## PtTe (R-3m)
rev-vdW-DF2 results
remark: without LO-TO splitting
highest optical phonon frequency at Γ: 171 cm^-1
lab value: PtTe (R-3m): highest zone-centre phonon = 185.1 cm⁻¹ (film, Raman)

## LuH₂S₂Cl (P2₁/m, #11)
HSE06 results
calculated lowest direct bandgap: 3.451 eV

## Cr2Co (Fd-3m), -1.5% biaxial strain in the (111) plane, other dimensions held
LDA results
remark: doubtful: the average over energy may be far from the value at the Fermi level itself, and can even change the other way
electronic density of states near the Fermi level (within about 0.2 eV): 1.013 states/eV per atom

## CdLi₂GeSe₂S₂ (P1, #1)
r2SCAN results
remark: doubtful
electron effective mass m*: 0.35 m_0

## Cd₃Mg₃Se₅Te (P3m1, #156)
PBEsol results
remark: without LO-TO splitting
highest optical phonon frequency at Γ: 304 cm^-1

## CuAu₃ (Pm3̄m, #221), +2% biaxial strain parallel to (110)
PET-MAD-S 1.6 (machine-learned potential) results
remark: without LO-TO splitting
highest optical phonon frequency at Γ: 153 cm^-1

## MnAu5 (P-62m), +2.25% shear strain between [0001] and [1-100]
PBEsol results
electronic density of states near the Fermi level (within about 0.2 eV): 0.434 states/eV per atom
spin polarisation near the Fermi level: -30.87 %
maximum atom-resolved spin moment: 4.086 μB
energy relative to the unstrained structure: 0.995 meV per atom
shear stress component: 0.807 GPa

## CdBe₂Se₃ (Cc, #9)
HISS results
hole eff. mass (directional harmonic avg.): 0.425 m_0
shear modulus (VRH average): 38.63 GPa
Young's modulus (Voigt–Reuss–Hill average): 98.16 GPa
highest Gamma-point phonon wavenumber of the calculated cell: 524.4 cm^-1
Hill-averaged Poisson ratio: 0.271
vL (polycrystal): 4.939 km s⁻¹

## ordered Ba₀.₆Sr₀.₂Ca₀.₂O (Cm, #8)
HSE06 results
remark: doubtful
electron effective mass m*: 0.56 m_0

## SnPb₂Cd₂S₅ (R3m, #160)
r2SCAN results
C33: 97.46 GPa
C44: 29.71 GPa
Hill-averaged Poisson ratio: 0.328
vL (polycrystal): 3.959 km s⁻¹
isotropic aggregate VS: 2.005 km s⁻¹
θD from the mean sound velocity: 233.3 K

## rock-salt MgSe (Fm-3m), +3.6% shear strain between [110] and [001]
SCAN+rVV10 results
calculated lowest direct bandgap: 3.249 eV
lab value: unstrained MgSe (zinc blende, F-43m): band gap = 4.05 eV (300 K)

## Ga₅B₃N₆As₂ (P3m1, #156)
r2SCAN results
mean atomic volume: 11.8 Å³ per atom

## GaSe (Fm-3m)
r²SCAN+SOC results
remark: doubtful: it includes the strain energy of another functional's geometry
formation energy per atom: -0.39 eV/atom
lab value: GaSe (P-6m2): formation enthalpy = -159 kJ/mol (298 K)

## AlSc₄Mg₃ (P4/mmm, #123)
r2SCAN results
calculated band gap: 0.00 eV

## V4Pt (C2/m)
LDA results
remark: doubtful: it includes the strain energy of another functional's geometry
formation energy per atom: -0.27 eV/atom

## CrAu₂O₂ (P3̄m1, #164)
PBEsol results
net magnetic moment μ: 0.54 μ_B/atom

## Zn₂CuHf (F4̄3m, #216)
PET-OMat-S (machine-learned potential) results
lowest optical phonon frequency at Γ (imaginary shown as negative): 139.8 cm^-1

## InWHf₂ (P4/mmm, #123)
vdW-DF3-opt2 results
electronic density of states near the Fermi level (within about 0.2 eV): 0.522 states/eV per atom
average Fermi velocity: 4.551 10⁵ m/s

## Be2PN3 (Cmc21)
MACE-MPA-0 (machine-learned potential) results
mean atomic volume: 7.9 Å³ per atom

## Sn₆Se₂Te₃S (C2, #5)
r2SCAN results
remark: doubtful: the cell and its end members may not have kept one structure
energy of mixing ΔE_mix (reference states: Sn₃SeTe₂ and Sn₃SeS₂, both in space group Immm): 4.243 meV per atom

## PbIrNb (F4̄3m, #216)
PBEsol results
shear modulus (VRH average): 58.62 GPa
Young's modulus (Voigt–Reuss–Hill average): 158.2 GPa
C11: 254.2 GPa
C12: 135.8 GPa
C44: 58.26 GPa

## MoHfCN (P31m, #157)
PET-OMAD-S (machine-learned potential) results
lowest optical phonon frequency at Γ (imaginary shown as negative): 137.4 cm^-1

## HfTaSi₂P₂ (P4mm, #99), at the lattice parameters of TaNbSi₂P₂
HSE06 results
electronic density of states near the Fermi level (within about 0.2 eV): 0.170 states/eV per atom

## LaRhCo2 (R-3m)
optPBE-vdW results
calculated band gap: 0.00 eV